Simulation summary

Compound, Space group, System, Method, Result, expt.
Th2MnC4, Ibam, -, DFT (r2SCAN), largest atomic moment 2.30 μB; magnetisation 0.00 T; size of the spin polarisation at Fermi level 0.00 %; lead of parallel spins over the best other order -92 meV per magnetic atom, -
tetragonal SrHfO3, I4/mcm, -, DFT (r2SCAN), energy of formation -3.65 eV/atom, "SrHfO3 (Pnma): formation enthalpy -1784 kJ/mol (298 K, Kubaschewski's thermochemical tables)"
orthorhombic MgGeAsP, I2₁2₁2₁, "light: 520, lifetime: 1, gap: HSE06, bands: semilocal", AMSET (on r²SCAN's bands), mobility of electrons in the cell 282.4 cm²/(V s); mobility of holes in the cell 299.5 cm²/(V s), -
tetragonal Fe₃Co, P4/mmm, -, "PBEsol+DMFT at 600 K with a fixed double counting, paramagnetic", paramagnet's gap by DMFT 0.0 eV; largest instantaneous local moment along one axis by DMFT 2.52 μB; paramagnet's largest lasting local moment along one axis by DMFT 2.13 μB, -
cubic Ag₃MoTe₄, P4̄3m, -, r²SCAN+rVV10, largest atomic moment 0.97 μB; magnetisation 0.05 T; size of the spin polarisation at Fermi level 100 %; lead of parallel spins over the best other order 26 meV per magnetic atom, -
cubic GeAs₄Se₈, F4̄3m, -, "a photovoltaic cell's simulation (drift-diffusion, with HSE06's gap and AMSET on r²SCAN's bands)", cell efficiency under the laser at 450 nm 11.8 %; fill factor under the laser at 450 nm 71 %; short-circuit current per watt under the laser at 450 nm 363 mA/W; open-circuit voltage under the laser at 450 nm 0.46 V, -
monoclinic Cs₂Ca₂TeO₆, C2/m, -, DFT (r2SCAN), net moment 0.00 μB/atom, -
rhombohedral NiGeO₃, R3̄, -, "PET-OMat corrected by r²SCAN, by classical dynamics at 300 K", linear thermal expansion at 300 K in dynamics under a potential corrected by DFT 9.4 10⁻⁶/K, -